Simulation summary

With MACE-MPA-0 (machine-learned potential), we obtain for NiAgPt2 in R-3m an elastic stiffness coefficient c44 of 45.66 GPa, a VRH Poisson's ratio of 0.350, a polycrystalline longitudinal sound velocity of 4.184 km/s, a transverse acoustic velocity v_T in polycrystalline form of 2.012 km/s and a Debye temperature from elastic constants of 273.1 K.
Calculations on BiSb in P63mc with LDA yield a V/N of 39.2 Å³/atom.
Calculations on ordered GaTe0.5Se0.5 in R3m (ε_biax = -0.75% in the (0001) plane) with PBE+D3(BJ) yield a relative change in the (0001) interplanar spacing of 0.543 %.
Calculations on luzonite Al0.25Ga0.75As in P-43m with vdW-DF-C09 (remark: without LO-TO splitting) yield a highest optical phonon frequency at Γ of 356 cm^-1.
Calculations on ordered AlP0.5As0.5 in R3m (ε_biax = +1% in the (0001) plane) with PBEsol (remark: without LO-TO splitting) yield a highest optical phonon frequency at Γ of 413 cm^-1.
Calculations on La2PbHfO6 in R-3 with PBEsol yield a static k value of 38.0.
Calculations on GaSc5N6 in P-6m2 with r2SCAN yield a harmonic mean of the directional hole effective masses of 0.332 m₀.
With PET-OMat-S (machine-learned potential), we obtain for Fe2Pt3PdNi2 in Pmm2 a polycrystalline shear modulus in the Voigt-Reuss-Hill approximation of 82.82 GPa, a Young's modulus (Voigt–Reuss–Hill average) of 207.4 GPa, a VRH Poisson's ratio of 0.252, a polycrystalline longitudinal sound velocity of 4.223 km/s, a transverse acoustic velocity v_T in polycrystalline form of 2.431 km/s and a Debye temperature from elastic constants of 336.4 K.
With r2SCAN, we obtain for ordered ZnS0.5Se0.5 in Cm an average electron effective mass of 0.16 m₀.
Calculations on alpha-quartz GeO2 in P3121 with MACE-MPA-0 (machine-learned potential) (remark: without LO-TO splitting) yield a highest optical phonon frequency at Γ of 851 cm^-1. Experimentally, GeO2 (P3121) has a highest zone-centre phonon of 960 cm⁻¹ (Raman).
Calculations on Zr2WTiSi4 in Pm with r2SCAN yield an a-axis lattice constant of 5.117 Å, a b-axis lattice constant of 3.742 Å, a lattice parameter c of 6.659 Å, a ρ_calc of 6.862 g/cm3, an average nearest-neighbor distance ⟨d_NN⟩ of 2.525 Å and a β (conventional cell) of 92.04 degrees.
With PBE, we obtain for PtCoGeSi in Pm an E_f of -0.45 eV atom⁻¹.
With LDA, we obtain for TaNbO5 in Pm (at 8 gigapascals) a V/N of 11.9 Å³/atom.
Calculations on PbVSe3 in Pm-3m with r2SCAN+rVV10 (remark: not the ground state) yield a DOS within ~0.2 eV of E_F of 0.799 states/eV per atom and a spin polarization P close to the Fermi level of 71.47 %.
With PBE, we obtain for TiWSi4 in Amm2 (remark: doubtful: it includes the strain energy of another functional's geometry) an E_f of -0.21 eV atom⁻¹.
With WC, we obtain for cubic GaAs ([001] axis strained uniaxially by -2%) (remark: without LO-TO splitting) a highest optical phonon frequency at Γ of 269 cm^-1. Measurements on unstrained GaAs (F-43m) find a highest zone-centre phonon of 267.5 cm⁻¹ (zone-centre TO phonon).
Calculations on Li2HfCoP2 in P-4m2 with PET-OMat-S (machine-learned potential) yield an elastic stiffness coefficient c44 of 23.76 GPa.
With LDA, we obtain for CdZnS2 in P63mc (+2% biaxial strain in the (10-10) plane) a harmonic mean of the directional hole effective masses of 0.377 m₀, a strain-induced change in total energy of 5.867 meV atom⁻¹ and a half-trace of the in-plane stress tensor (compression negative) of 2.190 GPa.
With PBE+D3(BJ), we obtain for rhombohedral Sb in R-3m (ε_biax = -1% in the (0001) plane) (remark: doubtful) a DOS within ~0.2 eV of E_F of 0.097 states/eV per atom.
Calculations on Fe3SeO6 in R3 (on the lattice of Fe3SO6) with r2SCAN yield an average nearest-neighbor distance ⟨d_NN⟩ of 1.846 Å and a ⟨d_NN⟩ (Se site, 3-fold coordination) of 1.780 Å.
Calculations on wurtzite ZnS in P63mc (wurtzite starting geometry) with Stillinger-Weber (force field) yield a V/N of 19.7 Å³/atom. Experimentally, ZnS (P63mc) has a volume of 19.81 Å³/atom (diffraction).
Calculations on CaCuSnO4 in I4mm with PBEsol yield an E_f of -1.64 eV atom⁻¹.
With PBE+D3(BJ), we obtain for ordered In0.5Ga0.5Te in P-6m2 a lowest zone-center optical phonon frequency (negative if imaginary) of 21.41 cm^-1.
With PBEsol, we obtain for Hf2VN3 in P2/m (ε_biax = +2.4% in the (001) plane) a DOS within ~0.4 eV of E_F of 0.433 states/eV per atom, a spin polarization P close to the Fermi level of 22.43 %, a maximum site-projected spin moment of 1.366 μB, a strain-induced change in total energy of 16.80 meV atom⁻¹ and a half-trace of the in-plane stress tensor (compression negative) of 10.88 GPa.